Calculations on orthorhombic Co5Ni3 (space group Cmmm) (uniaxial strain ε = +2.25% along [100]) with MEAM (force field) yield a volume per atom of 11.1 Å³ per atom.
Calculations on orthorhombic Zr3TiSe8 (space group Cmmm) with WC yield a volume per atom of 25.2 Å³ per atom.
Measurements on unstrained V3Au (Pm-3m) find a volume of 15.57 Å³/atom (diffraction). Calculations on A15 V3Au (space group Pm-3n) (uniaxial strain ε = -0.5% along [001]) with CHGNet 0.3.0 (machine-learned potential) yield a volume per atom of 14.5 Å³ per atom.
With DFT-PBEsol, we obtain for rhombohedral GdYP2 (space group R-3m) a volume per atom of 22.3 Å³ per atom.
Measurements on C4H5F3O3 (P-1) at ambient pressure find a volume of 9.98 Å³/atom (100 K, diffraction). With HSE06+D3, we obtain for triclinic C4H5F3O3 (space group P-1) (under 1.5 GPa) a volume per atom of 8.9 Å³ per atom.
With MACE-MPA-0 (machine-learned potential), we obtain for Mg3Hg5S8 (space group R3m) a volume per atom of 25.7 Å³ per atom.
Experiment gives URu3B2 (P6/mmm) a volume of 12.81 Å³/atom (diffraction). With MS-B86bl, we obtain for URu3B2 (space group P6/mmm) a volume per atom of 12.7 Å³ per atom.
As measured, Cu2ZnSiS4 (Pmn21) has a volume of 18.26 Å³/atom (296 K, diffraction). Calculations on kesterite Cu2ZnSiS4 (space group I-4) with DFT-PBEsol yield a volume per atom of 17.6 Å³ per atom.
Experimentally, unstrained Sc6WO12 (R-3) has a volume of 11.66 Å³/atom (diffraction). Calculations on rhombohedral Sc6WO12 (space group R-3) (+2.4% biaxial strain parallel to (0001)) with DFT-HSE06 yield a volume per atom of 11.7 Å³ per atom.
With DFT-PBEsol, we obtain for orthorhombic KLaHf2O6 (space group Amm2) (initial space group Cm) a volume per atom of 13.6 Å³ per atom.
With PET-OMat-S (machine-learned potential), we obtain for orthorhombic MnCo4Al2Cd (space group Pmmm) a volume per atom of 12.5 Å³ per atom.
With SevenNet-l3i5 (machine-learned potential), we obtain for orthorhombic Y4CoTe3 (space group Cmmm) a volume per atom of 28.4 Å³ per atom.